First-principles data

Formula & Space group & Case & measured & Method & Remark & Bulk elastic modulus [GPa] \\
\hline
rubidium lanthanum bismuth telluride (Rb$_{2}$LaBiTe$_{4}$) & P2/m, no. 10 & P = 1 GPa & - & r2SCAN & - & 32 \\
Co7CuNi2 & P3m1 & - & - & MACE-MPA-0 (machine-learned potential) & - & 194 \\
Nb$_{2}$V$_{2}$C$_{3}$N & R$\bar{3}$m, no. 166 & - & - & r2SCAN & - & 309 \\
FePdNi & C2/m & - & - & r2SCAN & - & 187 \\
Mn$_{4}$SiC$_{2}$As & P$\bar{6}$m2, no. 187 & - & - & PBEsol & not the ground state & 193 \\
BaGeAs$_{2}$O$_{8}$ & C2/m, no. 12 & - & - & SevenNet-l3i5 (machine-learned potential) & - & 58 \\
lithium iridium lead oxide (LiIrPb$_{2}$O$_{6}$) & R3, no. 146 & - & - & HSE06 & - & 75 \\
cesium gallium sulfide (CsGa$_{5}$S$_{8}$) & C2/m, no. 12 & - & - & MACE-MPA-0 (machine-learned potential) & doubtful: it relaxed to a cell whose proportions differ from the given one's by over 8% & 14 \\
Ti$_{3}$NbRu$_{3}$Co intermetallic & P4mm, no. 99 & - & - & MACE-MPA-0 (machine-learned potential) & - & 212 \\
scandium silver hafnium telluride (ScAgHfTe$_{4}$) & Imma, no. 74 & - & - & PET-MAD-S 1.6 (machine-learned potential) & - & 51 \\
IrAl$_{5}$ intermetallic & P4/mmm, no. 123 & - & - & PET-OMat-S (machine-learned potential) & - & 97 \\
Na$_{2}$SiMoN$_{4}$ & I$\bar{4}$, no. 82 & lattice fixed to that of Na$_{2}$GeMoN$_{4}$ & - & PBEsol & - & 65 \\
ZrCu$_{4}$Cd intermetallic & F$\bar{4}$3m, no. 216 & - & - & r2SCAN & - & 142 \\
manganese zinc germanide (Mn$_{3}$ZnGe$_{2}$) & P6/mmm, no. 191 & - & - & PBEsol & - & 97 \\
ordered SnSe$_{0.5}$Te$_{0.5}$ & Cm, no. 8 & - & - & rev-vdW-DF2 & - & 28 \\
Nb$_{5}$W$_{2}$ intermetallic & R$\bar{3}$m, no. 166 & - & - & PET-MAD-S 1.6 (machine-learned potential) & - & 144 \\
Na$_{2}$Mo$_{2}$O$_{7}$ (disodium dimolybdate) & P$\bar{1}$, no. 2 & - & - & SevenNet-0 (machine-learned potential) & - & 41 \\
Sc$_{2}$V$_{3}$Rh intermetallic & R$\bar{3}$m, no. 166 & - & - & r2SCAN & - & 141 \\
Fe$_{2}$RuMn$_{3}$Ni$_{2}$ intermetallic & R3m, no. 160 & - & - & PET-OMat-S (machine-learned potential) & - & 135 \\
zirconium nickel antimonide (ZrNi$_{2}$Sb) & P6$_{3}$/mmc, no. 194 & - & - & PBEsol & - & 164 \\
Cd$_{2}$Hg$_{2}$SeTe$_{3}$ & P3m1, no. 156 & - & - & MACE-MPA-0 (machine-learned potential) & - & 35 \\
Ru$_{2}$CoAl$_{3}$ intermetallic & Cmmm, no. 65 & - & - & SevenNet-0 (machine-learned potential) & - & 170 \\
La3Te4 & R-3m & - & La3Te4 (I-43d): bulk modulus = 50 GPa (experimental value quoted in Table 1) & rVV10 & - & 30 \\
Ni$_{5}$Cu$_{2}$Sn intermetallic & I4/mmm, no. 139 & - & - & PBEsol & - & 195 \\